Calculated properties

compound & space group & case & lab value & method & remark & result \\
\hline
Hf2ZrCN2 & C2/m & C2/m order & - & PET-OMat-S (machine-learned potential) & - & incompressibility 238 GPa \\
LiBr & P6$_{3}$/mmc & -1% biaxial strain in the (10-10) plane & unstrained LiBr (Fm-3m): volume = 20.81 Å³/atom (diffraction) & PBE+SOC & - & mean atomic volume 21 Å3/atom \\
Al$_{2}$CoNb & P4/mmm & spins ferromagnetic & - & DFT (LDA) & - & total magnetic moment per atom 0.0 μ_B/atom \\
Bi$_{4}$Mg$_{4}$SrBa & P-3m1 & - & - & GLLB-SC & - & electron effective mass 0.07 m_e \\
Cr$_{2}$GaCuSe$_{6}$ & R3 & -0.5% uniaxial strain along [0001] & - & DFT (PBEsol) & - & cell parameter a 6.359 Å; length of lattice vector c 16.46 Å; crystallographic density D$_{x}$ 6.146 g/cm3; average nearest-neighbor distance 2.415 Å; distance from chromium to the closest atom in its first coordination shell 2.426 Å; maximum first-shell Cr–neighbour separation r$_{max}$ 2.514 Å \\
NiCo$_{2}$Fe$_{3}$ & P-3m1 & - & - & DFT (PBEsol) & - & near-Fermi-level density of states (DOS, window half-width ≈ 0.2 eV) 1.242 states/eV per atom; near-E$_{F}$ spin polarization -74.86 %; maximum local spin moment 2.787 Bohr magnetons \\
ZnCdTe$_{2}$ & P3m1 & - & - & PET-MAD-S 1.6 (machine-learned potential) & - & mean atomic volume 32 Å3/atom \\
ScInNAs & P3m1 & - & - & DFT (LDA) & - & incompressibility 89 GPa \\
Zn$_{2}$SnO$_{3}$ & Cm & - & - & r²SCAN+rVV10 & doubtful: it includes the strain energy of another functional's geometry & heat of formation -1.5 eV/atom \\
MnCrK$_{2}$F$_{8}$ & P2$_{1}$/c & - & - & PBE+U & - & maximum local spin moment 3.840 Bohr magnetons \\
Mo$_{2}$TiReTe$_{8}$ & Pmm2 & - & - & optB86b-vdW & - & total magnetic moment per atom 0.0 μ_B/atom \\
MnCl$_{2}$ & P-3m1 & on the lattice of NiCl2 & - & rev-vdW-DF2 & - & average nearest-neighbor distance 2.471 Å; average Mn-site bond length (6 nearest neighbors) 2.471 Å \\
Sn$_{3}$CdO$_{4}$ & P4mm & on the lattice of MgSn3O4 & - & HSE06@PBE & - & theoretical electronic band gap 0.6 eV \\
SnAs2S2Te2 & I-4m2 & on the lattice of SnSb2S2Te2 & - & DFT (PBEsol) & - & theoretical electronic band gap 0.0 eV \\
tetragonal Mn$_{2}$Sb & - & -1.5% uniaxial strain along [001] & unstrained Mn2Sb (P4/nmm): volume = 18.17 Å³/atom (diffraction) & DFT (PBE) & - & mean atomic volume 16 Å3/atom \\
Pb$_{3}$SSe$_{2}$ & Immm & - & - & PET-MAD-S 1.6 (machine-learned potential) & - & mean atomic volume 29 Å3/atom \\